Calculations on SmFeB3O7 (Cmme) with PBE+U yield a volume of 9 Å³ per atom.
With PET-OMAD-S (machine-learned potential), we obtain for TiNbAlC (P-6m2) a volume of 14 Å³ per atom.
With r²SCAN, we obtain for rock-salt ScN (Fm-3m) a volume of 11 Å³ per atom. In experiments on it, the volume is 11.39 Å³/atom (diffraction).
With GFN1-xTB (tight binding), we obtain for Co3PdSi4 (R3) (+1% uniaxial strain parallel to [0001]) a volume of 12 Å³ per atom.
Calculations on ordered Zr0.5Ti0.5O2 (P21212) with SevenNet-l3i5 (machine-learned potential) yield a volume of 12 Å³ per atom.
Calculations on layered hexagonal AlN with MACE-MPA-0+D3(BJ) (machine-learned potential) yield a volume of 10 Å³ per atom. As measured, AlN (P63mc) has a volume of 10.43 Å³/atom (diffraction).
Calculations on ordered ZrSe1.5Te0.5 (P-3m1) with PBE+D3(BJ) yield a volume of 25 Å³ per atom.
Calculations on Sn2PbSi (P-4m2) with PET-MAD-S 1.6 (machine-learned potential) yield a volume of 33 Å³ per atom.